Formula	Symmetry	Case	Method	Result	experiment
rhombohedral CuSr2Si	R3m	-	HSE06	electronic DOS in a window of about ±0.2 eV centered on the Fermi energy 0.537 states/eV per atom	-
Y3GeS2	P-3m1	-	r2SCAN	electronic DOS in a window of about ±0.2 eV centered on the Fermi energy 0.288 states/eV per atom; Drude plasma energy ħω_p averaged over directions 3.842 eV; Drude plasma frequency for light polarized in the basal plane 3.961 eV; Drude plasma energy ħω_p along the c axis 3.593 eV; orientation-averaged ρλ product 22.46 10⁻¹⁶ Ω m²; basal-plane resistivity scaling figure of merit (ρ_0λ) 21.20 10⁻¹⁶ Ω m²	-
tetragonal PdHf2Sb3	P-4m2	-	rev-vdW-DF2	electronic DOS in a window of about ±0.2 eV centered on the Fermi energy 0.541 states/eV per atom	-
orthorhombic CuPt2Nb	Pmmm	-	r2SCAN	electronic DOS in a window of about ±0.2 eV centered on the Fermi energy 0.495 states/eV per atom; mean Fermi speed 5.772 10⁵ m/s	-
tetragonal La2AsSe	P4/mmm	-	r2SCAN	electronic DOS in a window of about ±0.2 eV centered on the Fermi energy 0.386 states/eV per atom; mean Fermi speed 6.748 10⁵ m/s; G_Hill 42.03 GPa; Young's modulus (Voigt–Reuss–Hill average) 105.8 GPa; elastic constant C11 126.1 GPa; elastic constant C12 70.71 GPa	-
HfZnBi	I4/mmm	-	optB88-vdW	electronic DOS in a window of about ±0.2 eV centered on the Fermi energy 0.466 states/eV per atom	-
orthorhombic VTa2N3	Amm2	-	PBEsol	electronic DOS in a window of about ±0.2 eV centered on the Fermi energy 0.113 states/eV per atom; G_Hill 252.4 GPa; Young's modulus (Voigt–Reuss–Hill average) 611.0 GPa; isotropic Poisson ratio (VRH) 0.210; longitudinal wave velocity of the polycrystalline aggregate 7.369 km s⁻¹; transverse elastic wave velocity in the polycrystal 4.464 km s⁻¹	-
tetragonal Ga4V2Sc	I4/mmm	-	r2SCAN	electronic DOS in a window of about ±0.2 eV centered on the Fermi energy 0.461 states/eV per atom	-
cubic IrSr2	Fm-3m	-	HSE06	electronic DOS in a window of about ±0.2 eV centered on the Fermi energy 0.778 states/eV per atom; mean Fermi speed 4.377 10⁵ m/s	-
rhombohedral Cu3S2	R32	with the lattice vectors of Pd3S2	HSE06	electronic DOS in a window of about ±0.2 eV centered on the Fermi energy 0.813 states/eV per atom	-
Sc2CH2	P-3m1	+1% biaxial strain in the (0001) plane	LDA (VWN)	electronic DOS in a window of about ±0.2 eV centered on the Fermi energy 0.154 states/eV per atom	-
Heusler AlCo2Ti	Fm-3m	under uniaxial strain of +2% in the [110] direction, other dimensions fixed	PBEsol	electronic DOS in a window of about ±0.2 eV centered on the Fermi energy 0.477 states/eV per atom; mean Fermi speed 3.023 10⁵ m/s; spin polarisation of the electronic states near the Fermi level 62.77 %; maximum site-projected spin moment 0.589 Bohr magnetons; ΔE vs. the undeformed cell 4.956 meV atom⁻¹; longitudinal stress in uniaxial tension (+) or compression (−) 6.611 GPa	unstrained AlCo2Ti (Fm-3m): ordered moment 0.35 μB (for Co)
monoclinic Pt2SSe3	Cm	under 2 GPa pressure	rVV10	electronic DOS in a window of about ±0.2 eV centered on the Fermi energy 0.218 states/eV per atom	-
La2Ir2Ag	Immm	-	HSE03	electronic DOS in a window of about ±0.2 eV centered on the Fermi energy 0.522 states/eV per atom	-
tetragonal Sn2InAg	P4/mmm	sheared by +4.5% between the [100] and [001] axes	PBEsol	electronic DOS in a window of about ±0.2 eV centered on the Fermi energy 0.381 states/eV per atom; mean Fermi speed 9.487 10⁵ m/s; σ_shear 0.333 GPa	-
orthorhombic CuAuCa	Imm2	-	PBEsol	electronic DOS in a window of about ±0.2 eV centered on the Fermi energy 0.362 states/eV per atom; G_Hill 26.97 GPa; Young's modulus (Voigt–Reuss–Hill average) 72.38 GPa; isotropic Poisson ratio (VRH) 0.342; longitudinal wave velocity of the polycrystalline aggregate 3.642 km s⁻¹; transverse elastic wave velocity in the polycrystal 1.785 km s⁻¹	-
cubic InLa2Ge	Fm-3m	-	N12-SX	electronic DOS in a window of about ±0.2 eV centered on the Fermi energy 0.561 states/eV per atom; mean Fermi speed 5.934 10⁵ m/s	-
Ti5Ge	Cmmm	on the lattice of Ti5Sn	GAM	electronic DOS in a window of about ±0.2 eV centered on the Fermi energy 1.400 states/eV per atom	-
rhombohedral Mo3NbHf2	R-3m	-	OFR2	electronic DOS in a window of about ±0.2 eV centered on the Fermi energy 0.581 states/eV per atom	-
tetragonal CuNi2Nb	P4/mmm	-	PBEsol+SOC	electronic DOS in a window of about ±0.2 eV centered on the Fermi energy 1.069 states/eV per atom	-
rhombohedral Ge2MnSe4	R-3m	under 1 GPa pressure	LDA	electronic DOS in a window of about ±0.2 eV centered on the Fermi energy 0.466 states/eV per atom; spin polarisation of the electronic states near the Fermi level 29.92 %; maximum site-projected spin moment 3.468 Bohr magnetons	-
tetragonal Pd5Ti3	P4/mmm	-	r²SCAN+D3(BJ)-ATM	electronic DOS in a window of about ±0.2 eV centered on the Fermi energy 0.620 states/eV per atom	-
orthorhombic CdZr3Rh2	Fmmm	with the lattice vectors of Rh2CdIn3	mBEEF	electronic DOS in a window of about ±0.2 eV centered on the Fermi energy 0.837 states/eV per atom	-
MoPt2-type Pt2V	-	ε_biax = -1% in the (001) plane	PBEsol	electronic DOS in a window of about ±0.2 eV centered on the Fermi energy 0.652 states/eV per atom; mean Fermi speed 4.843 10⁵ m/s; ΔE vs. the undeformed cell 4.532 meV atom⁻¹; average in-plane stress (σ_xx + σ_yy)/2 (tensile > 0) -5.276 GPa	-